Calculations on trigonal BaCaSi$_4$ (P$\bar{3}$m1, No. 164) (in the BaSrSi$_4$ lattice) with PBE yield a density of states N(E) averaged over approximately E$_F$ ± 0.2 eV of 0.229 states/eV per atom.
Calculations on YNbO4 (Cmmm) (at 1.5 GPa) with PBEsol yield a V/N of 13 Å³ per atom. As measured, YNbO4 (C2/c) at ambient pressure has a volume of 12.22 Å³/atom (diffraction).
With LDA, we obtain for an ultrathin sheet of HfZrSe$_4$ (in-plane strain: +3%, biaxial) a lowest ω$_{opt}$(Γ) (< 0 if imaginary) of 46.34 1/cm.
With PBE, we obtain for orthorhombic TaNbMo$_2$P$_4$ (Imm2, No. 44) a density of states N(E) averaged over approximately E$_F$ ± 0.2 eV of 0.490 states/eV per atom.
Calculations on tetragonal Ru$_3$PtVSi$_5$ (P4mm, No. 99) with PBE yield a V/N of 13 Å³ per atom.
With r2SCAN, we obtain for trigonal PtSn$_2$ (P31m, No. 157) a density of states N(E) averaged over approximately E$_F$ ± 0.4 eV of 0.444 states/eV per atom.
With CHGNet 0.3.0 (machine-learned potential), we obtain for tetragonal Ca$_2$VNbO$_6$ (P4/mmm, No. 123) a lowest ω$_{opt}$(Γ) (< 0 if imaginary) of -159.6 1/cm.
Calculations on tetragonal Ba$_2$YTaO$_6$ (P4/mmm, No. 123) (uniaxial strain ∥ [110]: -1%) with PBEsol yield a mean ε$_{trans}$ of 0.197 %.
Calculations on tetragonal Sr$_3$ZnFe$_2$O$_6$ (P4/mmm, No. 123) with PBE yield a density ρ of 5.333 g cm⁻³, a nearest-neighbor distance averaged over all atoms of 2.150 Å, an a of 3.981 Å, a unit-cell parameter c of 10.53 Å and a mean bond length between the Zn site and its 4 nearest neighbours of 1.991 Å.
Calculations on hexagonal TaWTe$_4$ (P$\bar{6}$m2, No. 187) with SCAN yield a density of states N(E) averaged over approximately E$_F$ ± 0.2 eV of 0.504 states/eV per atom.
With PET-OMat-S (machine-learned potential), we obtain for trigonal TiTa$_4$NbC$_6$ (P3m1, No. 156) (uniaxial strain ∥ [0001]: +2.4%) a V/N of 11 Å³ per atom.
Calculations on hexagonal TaSiC$_2$ (P6$_3$mc, No. 186) with PBE yield a V/N of 12 Å³ per atom.